Computed values

Task: estimate the PBE+D3(BJ) result for KLi3I4 (Pm-3m).
Answer: B0 19 GPa

Task: estimate the PBE result for HfNiSi (F-43m).
Answer: B0 152 GPa

Task: estimate the r²SCAN+SOC result for MoPdSi2 (P4/mmm).
Answer: B0 188 GPa

Q: What does PBEsol give for tetragonal MgH2?
A: The B0 is 52 GPa.
When it is measured, the bulk modulus is 45 GPa (TiO2 type).

Task: estimate the PET-OMAD-S (machine-learned potential) result for SrCa3S4 (Pm-3m).
Answer: B0 57 GPa

Task: estimate the LDA result for face-centered cubic Sr.
Answer: B0 14 GPa
As measured, it has a bulk modulus of 11.6 GPa (298 K, isothermal).

Task: estimate the PET-OMAD-S (machine-learned potential) result for Ga2AlSb3 (P3m1).
Answer: B0 48 GPa

Q: What does PET-OMAD-S (machine-learned potential) give for antiperovskite Sc3BIn (Pm-3m)?
A: The B0 is 75 GPa.

Task: estimate the PBEsol result for rock-salt CsBr.
Answer: B0 13 GPa
Measurements on CsBr (CsCl structure, Pm-3m) find a bulk modulus of 15.93 GPa (293 K, adiabatic, ultrasonic pulse).

Q: What does PBEsol give for rock-salt KCl?
A: The B0 is 19 GPa.
In experiments on it, the bulk modulus is 19.7 GPa (4.2 K).

Q: What does PBEsol give for hexagonal delafossite ScCuO2?
A: The B0 is 149 GPa.

Q: What does PBEsol give for ScPb3Se4 (Pm-3m)?
A: The B0 is 58 GPa.

Task: estimate the PET-OMat-S (machine-learned potential) result for HgZnS2 (P63mc).
Answer: B0 57 GPa

Q: What does PET-OMAD-S (machine-learned potential) give for Mo2Al3 (I4/mmm)?
A: The B0 is 144 GPa.

Q: What does PET-OMAD-S (machine-learned potential) give for D019 Ti3Al (at 4.5 gigapascals)?
A: The B0 is 141 GPa.
Experimentally, Ti3Al (P63/mmc) at ambient pressure has a bulk modulus of 113 GPa.

Q: What does PBEsol give for BaCl2 (Fm-3m) (at the lattice parameters of SrCl2)?
A: The B0 is 63 GPa.
As measured, unstrained BaCl2 (Pnma) has a bulk modulus of 47.2 GPa.

Q: What does PBE give for beta-Tl?
A: The B0 is 27 GPa.
When Tl (P63/mmc) is measured, the bulk modulus is 35.9 GPa (300 K).

Q: What does PBE give for rock-salt ScP (Fm-3m)?
A: The B0 is 99 GPa.

Task: estimate the PET-OMAD-S (machine-learned potential) result for AlBNAs (R3m).
Answer: B0 147 GPa

Task: estimate the PET-OMAD-S (machine-learned potential) result for AuPd2In (P-3m1).
Answer: B0 142 GPa

Task: estimate the PET-OMAD-S (machine-learned potential) result for ordered In0.75Ga0.25P (P-4m2).
Answer: B0 69 GPa

Task: estimate the PET-OMAD-S (machine-learned potential) result for fcc Rh.
Answer: B0 275 GPa
In the lab, it shows a bulk modulus of 270.5 GPa (fcc).

Task: estimate the PBEsol result for CuWMoAl (F-43m).
Answer: B0 209 GPa

Task: estimate the r2SCAN result for Hf2ZrC2N (P-3m1).
Answer: B0 249 GPa